| compound | symmetry | system | method | remark | result | measured |
|---|---|---|---|---|---|---|
| GaAl2N3 | P4/nmm | +2.4% biaxial strain in the (110) plane, other dimensions held | DD-RSH-CAM | - | calculated smallest direct gap 3.919 eV | GaAl2N3 (alloy, P63mc): band gap 4.87 eV (film, optical transmittance and reflectance) |
| tetragonal Zn4MgO5 | No. 139 | - | HSE06 | - | calculated smallest direct gap 4.171 eV | Zn0.8Mg0.2O (alloy, Fm-3m): smallest direct gap 4.73 eV (film, abstract says band gap) |
| tetragonal AlGa2In2P5 | No. 119 | on the lattice of In2Ga2AlAs5 | LDA | - | calculated smallest direct gap 0.425 eV | - |
| tetragonal CuSrTeF | No. 129 | +2.4% uniaxial strain along [100], other dimensions held | HSE06 | - | calculated smallest direct gap 2.402 eV | - |
| trigonal Ga5In3Se5S3 | No. 156 | - | HSE06+D3(BJ) | - | calculated smallest direct gap 1.629 eV; reciprocal of the direction-averaged inverse hole effective mass 0.347 m_0 | - |
| trigonal LiRbTeF6 | No. 149 | - | HSE06 | - | calculated smallest direct gap 5.370 eV | - |
| orthorhombic SnMgAsP | No. 24 | - | LDA | - | calculated smallest direct gap 0.987 eV | - |
| tetragonal Li2NaN | No. 119 | - | GGA-PBEsol | doubtful: the gap is so narrow that the bands may be crossed or inverted | calculated smallest direct gap 0.437 eV | - |
| MgZn2S2Te | Imm2 | - | HSE06 | - | calculated smallest direct gap 2.286 eV | - |
| Ba2Lu2O5 | P4/mmm | +1.5% biaxial strain in the (001) plane | HSE06 | - | calculated smallest direct gap 3.433 eV | - |
| monoclinic Ta2TiBaO8 | No. 12 | - | HSE06 | - | calculated smallest direct gap 4.719 eV | - |
| Cs3RbAu2P2 | Pm | +1.5% biaxial strain in the (001) plane | r2SCAN0 | - | calculated smallest direct gap 2.297 eV | - |
| monoclinic CdCaSrTeO6 | No. 8 | - | AM05 | - | calculated smallest direct gap 1.938 eV | - |
| ZrP2O6F2 | P-3m1 | +1% biaxial strain in the (0001) plane | TPSS | - | calculated smallest direct gap 4.304 eV | - |
| orthorhombic ZnHgS2 | No. 33 | - | DD-r2SCANH | - | calculated smallest direct gap 1.975 eV | - |
| rhombohedral Li2KAs | No. 160 | - | BLYP | - | calculated smallest direct gap 0.437 eV | - |
| rhombohedral As2S2Se | No. 166 | on the lattice of Sb2S2Se | HSE06+D3 | - | calculated smallest direct gap 1.272 eV | - |
| SrSiTeO6 | P-6c2 | - | LDA | - | calculated smallest direct gap 3.655 eV | - |
| monoclinic AuTlI2 | No. 12 | +0.5% uniaxial strain along [001] | HSE06 | - | calculated smallest direct gap 2.927 eV | - |
| triclinic Al2Be2Si2P5N | No. 1 | -2.4% uniaxial strain along [100] | WC | - | calculated smallest direct gap 0.815 eV | - |
| BaMgPt2O6 | Amm2 | - | DD-r2SCANH | - | calculated smallest direct gap 2.570 eV | - |
| monoclinic Mg2BaCs2S4 | No. 12 | - | LDA | - | calculated smallest direct gap 2.467 eV | - |
| CsZn2BO3Cl2 | R32 | -1.5% biaxial strain in the (0001) plane, other dimensions held | RS-DDH | - | calculated smallest direct gap 8.110 eV | - |
| trigonal Zn2NaCsP2 | No. 164 | - | evGW@r2SCAN | - | calculated smallest direct gap 1.920 eV | - |